Calculated properties

Task: estimate the r2SCAN result for triclinic Al5TiO9 in #2.
Answer: bulk elastic modulus 250 GPa

Q: What does r2SCAN give for tetragonal ordered PbZr0.25Ti0.75O3 in #107?
A: The bulk elastic modulus is 81 GPa.

Task: estimate the PBEsol result for cubic Laves phase HfV2.
Answer: bulk elastic modulus 156 GPa
Measurements on it find a bulk modulus of 117 GPa (sound velocity).

Task: estimate the r2SCAN result for orthorhombic V3B in #63.
Answer: bulk elastic modulus 226 GPa

Task: estimate the r2SCAN result for zincblende GaAs.
Answer: bulk elastic modulus 72 GPa
As measured, it has a bulk modulus of 75.5 GPa.

Task: estimate the r2SCAN result for HfTa3Ni3Al5 in Cm.
Answer: bulk elastic modulus 176 GPa

Q: What does r2SCAN give for tetragonal HfTa2B2 in #127?
A: The bulk elastic modulus is 229 GPa.

Task: estimate the r2SCAN result for hexagonal Sc2AlO in #194.
Answer: bulk elastic modulus 115 GPa

Task: estimate the PBEsol result for orthorhombic Sc2Ti13Re4Os2B18 in #65.
Answer: bulk elastic modulus 245 GPa

Q: What does r2SCAN give for trigonal CuAl2SiBS7 in #144?
A: The bulk elastic modulus is 48 GPa.

Q: What does r2SCAN give for tetragonal NaLaO2 in #141?
A: The bulk elastic modulus is 87 GPa.

Task: estimate the r2SCAN result for hexagonal Zr2BeB3 in #191.
Answer: bulk elastic modulus 206 GPa

Task: estimate the r²SCAN+rVV10 result for tetragonal Mg5Al2Te8 in #119.
Answer: bulk elastic modulus 34 GPa

Q: What does r2SCAN give for trigonal Al5WO9 in #147?
A: The bulk elastic modulus is 263 GPa.

Q: What does r2SCAN give for tetragonal Y2Zr2Cu2O in #139?
A: The bulk elastic modulus is 107 GPa.

Task: estimate the r2SCAN result for coesite (SiO2).
Answer: bulk elastic modulus 105 GPa
When it is measured, the bulk modulus is 96 GPa (coesite, 300 K).

Task: estimate the r2SCAN result for Ta3CoB5 in P-62m.
Answer: bulk elastic modulus 305 GPa

Q: What does r2SCAN give for cubic LuRu2Ga in #225?
A: The bulk elastic modulus is 170 GPa.

Q: What does r2SCAN give for PbGe7O16 in Cmmm?
A: The bulk elastic modulus is 230 GPa.

Task: estimate the r2SCAN result for cubic Hf4Os3Zn in #229.
Answer: bulk elastic modulus 208 GPa

Task: estimate the r2SCAN result for monoclinic YBiHf2O8 in #3.
Answer: bulk elastic modulus 126 GPa

Task: estimate the r2SCAN result for rhombohedral LiZn2InO4 in #166.
Answer: bulk elastic modulus 121 GPa

Q: What does r2SCAN give for trigonal CuBeAlSi2S7 in #144?
A: The bulk elastic modulus is 49 GPa.

Q: What does r2SCAN give for Mo7C3 in P63?
A: The bulk elastic modulus is 301 GPa.